First-principles data

Calculations on Ag1 Cu1 F4 (P2₁/c, #14) with r²SCAN (remark: without LO-TO splitting) yield a maximum zone-center phonon frequency (no LO-TO splitting) of 538 cm-1.
Calculations on Bi2 O7 Y2 (Cm, #8) with r²SCAN (remark: without LO-TO splitting) yield a maximum zone-center phonon frequency (no LO-TO splitting) of 624 cm-1.
With r²SCAN+rVV10, we obtain for Ba2 In1 Se5 Y1 (Cmc2₁, #36) (remark: without LO-TO splitting) a maximum zone-center phonon frequency (no LO-TO splitting) of 250 cm-1.
With r²SCAN, we obtain for ordered Mg₀.₅Cd₀.₅O (Pmmn, #59) (remark: without LO-TO splitting) a maximum zone-center phonon frequency (no LO-TO splitting) of 521 cm-1.
Calculations on Sn2 Y1 (Cmcm, #63) with r²SCAN (remark: without LO-TO splitting) yield a maximum zone-center phonon frequency (no LO-TO splitting) of 183 cm-1.
Calculations on In4As3P (P-43m) with r²SCAN+rVV10 (remark: without LO-TO splitting) yield a maximum zone-center phonon frequency (no LO-TO splitting) of 303 cm-1.
Calculations on rhombohedral GeTe with r²SCAN+rVV10 (remark: without LO-TO splitting) yield a maximum zone-center phonon frequency (no LO-TO splitting) of 149 cm-1. In the lab, it shows a highest zone-centre phonon of 123 cm⁻¹ (Raman).
Calculations on Ba2OI2 (Ibam) with r²SCAN+rVV10 (remark: without LO-TO splitting) yield a maximum zone-center phonon frequency (no LO-TO splitting) of 390 cm-1.